DFT results

Within DFT (LDA), Na6SiWO8 (space group P2) (+1% biaxial strain in the (100) plane, other dimensions held) is found to have a calculated energy gap of 2.93 eV.

Within DFT-r2SCAN, Fe₆Co₅Ni (space group Cmmm) (+1% (001) biaxial strain, out-of-plane dimension fixed) is found to have a mean nearest-neighbour distance of 2.466 Å, a shortest bond length from Co to its first coordination sphere of 2.463 Å and a largest Co–ligand distance in the first coordination shell of 2.484 Å.

Within PET-OMAD-S (machine-learned potential), rock-salt SnS (space group Fm3̄m) (remark: without LO-TO splitting) is found to have a maximum zone-center phonon frequency (no LO-TO splitting) of 44 cm⁻¹.

Within PBE0, Mg₃H₄O₅ (space group P3̄m1) (uniaxial [11̄00] strain of +2.4%) is found to have a calculated energy gap of 6.39 eV.

Within DFT-PBEsol, AuCu₃ (space group R3̄m) is found to have a V/N of 13.1 A^3/atom. Experiment gives AuCu3 (Pm-3m) a volume of 13.08 Å³/atom (diffraction).

Sr₂GaVO₆ (space group P4/mmm) was studied in PET-OMat-S (machine-learned potential), where its V/N equals 12.0 A^3/atom.

Within PBE+D3(BJ), FeTaP₂Cl₂ (space group P6̄m2) is found to have a magnetic moment per atom of 0.09 Bohr magnetons per atom.

Within DFT-PBEsol, hcp Cd (space group P63/mmc) is found to have a density of states N(E) averaged over approximately E_F ± 0.2 eV of 0.216 states/eV per atom, an isotropic shear modulus μ (Hill approximation) of 20.48 GPa, a Hill Young's modulus E_H of 54.69 GPa, an elastic modulus C11 of 126.1 GPa, an elastic modulus C12 of 57.26 GPa and an elastic modulus C13 of 38.20 GPa. In experiments on it, the shear modulus is 25.1 GPa, the Young's modulus is 55 GPa (close-packed hexagonal), the C11 is 114.5 GPa (hexagonal, single crystal, 300 K), the C12 is 39.3 GPa (hcp, 293 K) and the C13 is 40.3 GPa (hcp (Mg type), single crystal).